YSc2Ga2N5 (R-3m) was studied in hybrid DFT (HSE06), where its calculated min. direct gap equals 2.706 eV.
Sr3VPO8 (R3m) was studied in TM, where its calculated min. direct gap equals 3.973 eV.
TiPtSSe3 (Pm) was studied in r2SCAN+D3(BJ), where its calculated min. direct gap equals 0.605 eV.
Cd2ZnS2Te (Imm2) was studied in SCAN0, where its calculated min. direct gap equals 2.243 eV.
Bi2TeO6 (Ccce) (cell parameters taken from Bi2SeO6) was studied in evGW@r2SCAN, where its calculated min. direct gap equals 3.091 eV.
Within PBE0, ordered LiSn0.5Ge0.5Se1.5S0.5 (Cm) (-0.8% (100) biaxial strain) is found to have a calculated min. direct gap of 3.090 eV.
Li3NbSe2Te2 (Cmm2) was studied in DFT (LDA), where its calculated min. direct gap equals 2.012 eV.
ordered Sc0.5In0.5N (I41/amd) (+1.5% biaxial (001) strain at constant perpendicular cell length) was studied in MN15, where its calculated min. direct gap equals 4.191 eV.
Within M06-2X, ordered Mg0.125Hg0.25Zn0.625Te (P3m1) is found to have a calculated min. direct gap of 3.713 eV.
h-boron nitride (strained +3.6% in shear between [11-20] and [0001]) was studied in GW (G0W0 from r2SCAN) (remark: doubtful: the step to a band edge, which was taken from another method's bands, may not hold here), where its calculated min. direct gap equals 6.489 eV. Experiment gives BN (hexagonal (h-BN), P63/mmc) a smallest direct gap of 6.4 eV (film, 300 K, photocurrent spectroscopy).
ordered PbZnS1.5Te0.5 (P3m1) was studied in evGW0@r2SCAN, where its calculated min. direct gap equals 1.672 eV.
Na2SrSnBr6 (R3) was studied in hybrid DFT (HSE06), where its calculated min. direct gap equals 4.256 eV.
A-type lanthanum oxide was studied in sX-LDA, where its calculated min. direct gap equals 5.105 eV. Experimentally, La2O3 (C-form, Ia-3) has an optical gap of 5.6 eV (film, onset of strong absorption, UV absorption edge).
Mg2KGaS4 (I-42m) (cell parameters taken from Mg2AgGaS4) was studied in r2SCAN+rVV10+SOC, where its calculated min. direct gap equals 3.754 eV.
cadmium cyanamide (R-3m) was studied in hybrid DFT (HSE06), where its calculated min. direct gap equals 3.697 eV.
ZnTeO4 (P2/c) (at 8 GPa) was studied in DFT (r2SCAN), where its calculated min. direct gap equals 2.026 eV.
Within DFT-PBEsol, Cu2ZnSiS2Se2 (Fmm2) (at 6 GPa) is found to have a calculated min. direct gap of 1.056 eV.
Within RS-DDH, Ag2PbBr4 (C2/m) (-0.75% (010) biaxial strain) is found to have a calculated min. direct gap of 4.170 eV.
ordered W0.5Mo0.5Te2 (R3m) was studied in hybrid DFT (HSE06), where its calculated min. direct gap equals 1.302 eV.
Within MGGAC, Pb5CdS6 (P-3m1) is found to have a calculated min. direct gap of 0.955 eV.
Within DFT (r2SCAN), ordered Sn0.3Si0.7 (R3m) (remark: doubtful: the gap is so narrow that the bands may be crossed or inverted) is found to have a calculated min. direct gap of 0.099 eV.
Within DFT (r2SCAN), magnesium pyrovanadate (C2/m) is found to have a calculated min. direct gap of 3.059 eV.
Within WC, CaB2SiS6 (P1) is found to have a calculated min. direct gap of 2.707 eV.
Within hybrid DFT (HSE06), LiYS2 (R-3m) is found to have a calculated min. direct gap of 4.012 eV.